Cd₂Cs₂Br₃Cl₃ [R-3m, No. 166], 1 + 1 superlattice by DFT (PBEsol) (remark: doubtful) => ε_∞ (isotropic average) 4.022, long-wavelength index of refraction (isotropic average) 2.005
CoTe2, sheet, two layers, parallel, Te over Te by MS2 => N(E) within ~0.2 eV of E_F 0.442 states/eV per atom
CsSnCl2Br [P4/mmm] by MS2 => enthalpy of formation -1.4 eV atom⁻¹
MgCdO2 [Cm] by DFT (PBE) => mean separation ⟨d⟩ between magnesium and its 4 closest neighbors 2.015 Å
zirconium(IV) carbide [P6₃mc, No. 186] by DFT (PBE) => N(E) within ~0.4 eV of E_F 0.098 states/eV per atom
C15 Ni₂Y by PET-OMat-S (machine-learned potential) => volume 15 Å3/atom [experiment: volume 15.04 Å³/atom (diffraction)]
antiperovskite ZnCCo₃ by DFT (PBEsol) => volume 10 Å3/atom
SbGaSe₂S, atomically thin sheet, two layers, parallel, Se over Se by DFT-LDA => binding energy per unit area between the two layers 0.238 J/m²